Calculated properties

Calculations on the (010) surface of BaYCuSe3 (P21/m) (4.1 Å film) with HISS yield a theoretical E_g^dir of 3.257 eV. Calculations on the (101) Bi2 Co1 Ti4 surface (I4/mcm) (10.9 Å film) with vdW-DF3-opt1 (remark: doubtful: it includes the strain energy of another functional's geometry) yield a specific surface energy of 1.75 J/m2. With AM05, we obtain for the (110) surface of Sr2Ca (I4/mmm) (5.8 Å film) an electronic DOS in a window of about ±0.2 eV centered on the Fermi energy of 1.313 states/eV per atom. With r2SCAN+D3(BJ), we obtain for the (010) surface of YHOSe (P21/m) (17.8 Å film) a theoretical E_g^dir of 2.810 eV. With BEEF-vdW, we obtain for the (110) surface of Sc4CoNi3 (P4/mmm) (11.0 Å film) (remark: doubtful) an electronic DOS in a window of about ±0.2 eV centered on the Fermi energy of 0.731 states/eV per atom. Calculations on H6 Ru1 Sr2 (Fm3̄m) with hybrid DFT (HSE06) yield a volume of 12.1 Å3/atom. Measurements on it find a volume of 12.19 Å³/atom (diffraction). With hybrid DFT (HSE06), we obtain for Cd1 Fr1 I3 (C2/m) a theoretical bandgap energy of 3.85 eV. With DFT (r2SCAN), we obtain for Ni1 O3 Si1 (C2/c) (remark: doubtful) a hole conductivity effective mass (directional harmonic mean) of 2.008 m0. Calculations on an atomically thin sheet of Ge3 O8 Sn5 (Pmm2) (1 layer) with rev-vdW-DF2 yield a cleavage energy of 0.43 J/m2. Calculations on Ag4 Al4 Ca1 Sr1 (Imma) with PET-MAD-S 1.6 (machine-learned potential) yield a formation energy per atom of -0.25 eV per atom. Calculations on the (010) surface of NbRu3Ni2Al4 (Amm2) (6.3 Å film) with DFT (r2SCAN) yield an electronic DOS in a window of about ±0.2 eV centered on the Fermi energy of 0.629 states/eV per atom. With PBEsol+DMFT, we obtain for the (001) Ni2 Pd2 Zn3 surface (R3̄m) (12.0 Å film) a maximum long-time d-shell magnetic moment in the paramagnetic phase of 0.189 μB, a highest instantaneous on-site magnetic moment of the d electrons of 0.941 μB and a m*/m_band of 1.500. With DFT (r2SCAN), we obtain for the (100) Co1 Ge1 Mg1 surface (P4/nmm) (9.6 Å film) an average distance from each atom to its closest neighbor of 2.426 Å, a film thickness measured between the outermost atomic centers of 8.126 Å and a smallest interatomic separation of 2.284 Å. Calculations on neutral interstitial zinc (Znᵢ) in Pd1 Sr2 Zn1 (R3m) (28-atom cell) with r2SCAN+D3(BJ)-ATM yield an electronic DOS in a window of about ±0.4 eV centered on the Fermi energy of 0.611 states/eV per atom. Calculations on a neutral C vacancy (site 2 of 5) in Ti3TaWC5 (R3m) (40-atom cell, from the pure elements) with hybrid DFT (HSE06) (remark: doubtful: it includes the strain energy of another functional's geometry) yield a ΔE_f of 0.77 eV. Calculations on the (010) Ga1 In1 S2 Se1 surface (Cm) (7.6 Å film) with r2SCAN+SOC yield an electron affinity (EA) of 4.12 eV. Calculations on Cu1 Hf1 Ni2 (I4/mmm) with DFT-PBEsol yield an elastic Debye temperature θ_D of 365.0 K. Calculations on Hf1 Te3 Ti1 (P2₁/m) with DFT-PBEsol yield a volume of 25.1 Å3/atom. With PBEsol+DMFT, we obtain for Ga1 Rh1 Zr1 (P6̄2m) a maximum long-time d-shell magnetic moment in the paramagnetic phase of 0.086 μB, a highest instantaneous on-site magnetic moment of the d electrons of 1.228 μB and a m*/m_band of 1.034. Calculations on orthorhombic La2CoO4 (Cmce) with PBEsol+DMFT yield a maximum long-time d-shell magnetic moment in the paramagnetic phase of 2.803 μB and a highest instantaneous on-site magnetic moment of the d electrons of 2.845 μB. With PET-OMat-S (machine-learned potential), we obtain for the (001) Mn3 Ni2 surface (P4/mmm) (7.6 Å film) a specific surface energy of 2.28 J/m2. Calculations on strontium substituting for barium (Sr_Ba) (6-fold site) in As4 Ba3 Mg2 (C2/m) (1 in 12) with optB88-vdW (remark: doubtful: it includes the strain energy of another functional's geometry) yield a ΔE_sub of -0.02 eV. Calculations on tin substituting for phosphorus (Sn_P) in Al1 H1 P1 Rb1 (P6₃mc) (1 in 18) with BEEF-vdW yield a total magnetization of the cell of 1.002 μB and a maximum spin magnetic moment on a single atom of 0.300 μB. With hybrid DFT (HSE06), we obtain for the (100) Hf1 Pt7 surface (I4/mmm) (7.9 Å film) a theoretical bandgap energy of 0.00 eV. With DFT (r2SCAN), we obtain for the (11-20) surface of BaVAsO6 (P312) (10.0 Å film) (remark: doubtful: the cell isn't fully relaxed) a valence band maximum below the vacuum level of 7.67 eV. With DFT-PBEsol, we obtain for Ag1 Ca4 Pd1 (P4/mcc) an electronic DOS in a window of about ±0.4 eV centered on the Fermi energy of 0.714 states/eV per atom, a G_H of 16.17 GPa, a Hill Young's modulus E_H of 42.21 GPa, an elastic stiffness constant C11 of 63.78 GPa, an elastic stiffness constant C12 of 27.71 GPa and an elastic stiffness constant C13 of 21.00 GPa. Calculations on B4 Co1 Cr6 Fe1 (Amm2) with MACE-MPA-0 (machine-learned potential) yield a bulk modulus B_0 of 223 GPa. Calculations on the (311) Ge1 Mn3 surface (Pm3̄m) (6.5 Å film) with optPBE-vdW (remark: doubtful) yield a net spin moment of 0.71 μB per atom. Calculations on a (001)-oriented slab of Mo1 Ni5 Pt6 (about 11 Å thick ({110} on the underlying tetragonal axes), with Co for the outermost Ni) with DFT (r2SCAN) yield an electronic DOS in a window of about ±0.2 eV centered on the Fermi energy of 0.773 states/eV per atom, a spin polarization near the Fermi level of -39.74 % and a maximum spin magnetic moment on a single atom of 2.197 μB. With PBEsol+DMFT, we obtain for the (100) Ge1 Ni5 surface (C2/m) (11.0 Å film) a theoretical bandgap energy of 0.00 eV. Calculations on the (100) Mo3 Ta4 surface (C2/m) (5.1 Å film) with DFT (r2SCAN) yield a specific surface energy of 3.04 J/m2. With DFT (r2SCAN), we obtain for germanium substituting for gallium (Ge_Ga) (site 2 of 5) in Al1 As1 Ga5 Sb5 (P3m1) (1 in 15) an a of 4.295 Å, a lattice constant c of 21.12 Å, a mean dopant–neighbour distance over the 4 closest atoms of 2.688 Å and a per-atom volume change ΔV/V_0 of 0.521 %.